Calculations on S5SeSn3 [No. 157] ((0001) biaxial strain, ε = +1.5%) with r2SCAN+D3(BJ) yield a cell length a of 6.480 angstrom, a c of 5.942 angstrom, a crystallographic density D_x of 4.576 g/cm^3, a mean nearest-neighbour distance of 2.592 angstrom, a shortest bond length from Sn to its first coordination sphere of 2.577 angstrom and a distance from tin to the furthest atom in its first coordination sphere of 2.697 angstrom. With r²SCAN, we obtain for Al2Ni3PdTi2 [No. 115] a cell length a of 4.198 angstrom, a c of 5.970 angstrom, a crystallographic density D_x of 6.821 g/cm^3 and a mean nearest-neighbour distance of 2.552 angstrom. With r²SCAN, we obtain for wurtzite beryllium selenide a cell length a of 3.643 angstrom, a c of 6.010 angstrom, a crystallographic density D_x of 4.231 g/cm^3, a mean nearest-neighbour distance of 2.236 angstrom, a shortest bond length from Be to its first coordination sphere of 2.236 angstrom and a distance from beryllium to the furthest atom in its first coordination sphere of 2.246 angstrom. In experiments on BeSe (sphalerite, F-43m), the density is 4.315 g/cm³. With r²SCAN, we obtain for BaCu2GeS4 [No. 152] a cell length a of 6.226 angstrom, a c of 15.46 angstrom, a crystallographic density D_x of 4.466 g/cm^3, a mean nearest-neighbour distance of 2.377 angstrom, a shortest bond length from Ba to its first coordination sphere of 3.158 angstrom and a distance from barium to the furthest atom in its first coordination sphere of 4.000 angstrom. When it is measured, a = 6.209 Å (single crystal, 296 K, single-crystal X-ray diffraction). When BaCu2GeS4 (trigonal) is measured, the density is 4.473 g/cm³ (from lattice parameters, X-ray).